Computed values

Task: estimate the r²SCAN+U, with HSE06's ε∞ result for LiMnVO$_{4}$ (Cmcm).
Answer: low-frequency dielectric constant 10.4

Q: What does r²SCAN+U, with HSE06's ε∞ give for Li8CoO6 (P63cm)?
A: The low-frequency dielectric constant is 7.6.

Task: estimate the r²SCANh result for Cu$_{2}$AlBSe$_{4}$ (I$\bar{4}$).
Answer: low-frequency dielectric constant 8.8

Task: estimate the r²SCAN result for Mg2AsN3 (Cmc21).
Answer: low-frequency dielectric constant 8.6

Q: What does r²SCAN+rVV10 give for SrMgF$_{4}$ (Cmc2$_{1}$)?
A: The low-frequency dielectric constant is 9.9.

Task: estimate the r²SCAN+U, with HSE06's ε∞ result for Li$_{4}$Mn$_{2}$Ti$_{3}$V$_{3}$O$_{16}$ (P1).
Answer: low-frequency dielectric constant 25.3

Q: What does HSEsol give for Mg$_{2}$CdSe$_{3}$ (Cc)?
A: The low-frequency dielectric constant is 7.4.

Task: estimate the r²SCAN0 result for Y$_{3}$InO$_{6}$ (R$\bar{3}$).
Answer: low-frequency dielectric constant 10.8

Task: estimate the r²SCAN0 result for olivine-type sodium lutetium germanate.
Answer: low-frequency dielectric constant 7.7

Q: What does r²SCAN+U, with HSE06's ε∞ give for FeTe6O13 (R-3)?
A: The low-frequency dielectric constant is 28.8.

Q: What does r²SCANh give for pseudocubic Si3P4 (P-43m)?
A: The low-frequency dielectric constant is 12.1.

Task: estimate the r²SCAN result for Sr2Ta2O7 (C2/m).
Answer: low-frequency dielectric constant 9.7

Task: estimate the r²SCAN, with HSE06's ε∞ result for ZnMnSi$_{2}$O$_{6}$ (C2/c).
Answer: low-frequency dielectric constant 7.6

Task: estimate the r²SCANh result for Ba2In2O5 (Ima2).
Answer: low-frequency dielectric constant 13.8

Task: estimate the r²SCANh result for CuAlTe$_{2}$ (I$\bar{4}$2d).
Answer: low-frequency dielectric constant 9.4

Task: estimate the r²SCAN+rVV10 result for LaBi$_{3}$Te$_{6}$ (R3m).
Answer: low-frequency dielectric constant 54.8

Task: estimate the r²SCANh result for Ca$_{2}$TiO$_{4}$ (P4$_{1}$22).
Answer: low-frequency dielectric constant 16.5

Q: What does r²SCAN+rVV10 give for LaSbS$_{3}$ (P2$_{1}$/c)?
A: The low-frequency dielectric constant is 16.8.

Q: What does HSEsol give for hexagonal perovskite Ba$_{5}$Nb$_{4}$O$_{15}$?
A: The low-frequency dielectric constant is 56.9.
In experiments on it, the static permittivity is 42 (powder, microwave dielectric resonator).

Q: What does r²SCANh give for NaLiO$_{2}$ (P6$_{3}$/mmc)?
A: The low-frequency dielectric constant is 5.7.

Task: estimate the r²SCANh result for anatase (TiO$_{2}$).
Answer: low-frequency dielectric constant 42.8
In experiments on it, the static permittivity is 31 (anatase).

Q: What does r²SCAN+rVV10 give for Ga3AlP4 (I-42m)?
A: The low-frequency dielectric constant is 10.8.

Q: What does r²SCAN+U, with HSE06's ε∞ give for TiV$_{3}$O$_{9}$ (C2/m)?
A: The low-frequency dielectric constant is 24.4.

Task: estimate the r²SCANh result for SrGaTaO$_{5}$ (C2/c).
Answer: low-frequency dielectric constant 21.7